First-principles data

ScNiAl [P4122] was studied in r2SCAN, where its volume equals 15.4 Å³ per atom.
Within r²SCAN+rVV10, CuBaF4 [Cmc2_1] is found to have a volume of 14.1 Å³ per atom. When CuBaF4 (Cmc21) is measured, the volume is 14.46 Å³/atom (diffraction).
MnV2O4 [I41/a] (gap: own, wavelength: 589, thickness: 500) was studied in r²SCAN+U with independent particles and r²SCAN+U's gap, where its spread of the onset of absorption between polarisations equals 0.04 eV, its absorption coefficient at 589 nm equals 15.85 per μm, its limiting solar efficiency of a film 500 nm thick equals 30.5 % and its electronic permittivity by independent particles equals 5.56.
Within PBE, Gd2Ca [Fd-3m] is found to have a volume of 36.9 Å³ per atom.
V4AlLiO6 [P-31m] was studied in r²SCAN+U, where its largest atomic moment equals 2.14 μB, its magnetisation equals 0.00 T and its lead of parallel spins over the best other order equals -581.6 meV per magnetic atom.
Zr3LiS6 [R-3] was studied in r²SCAN+rVV10, where its formation energy equals -1.80 eV per atom.
SnCuRb3O5 [P2_1/m] was studied in HSE06, where its theoretical band gap equals 2.05 eV.
Within r2SCAN, Al2Mg [I4_1/amd] is found to have a formation energy of 0.02 eV per atom.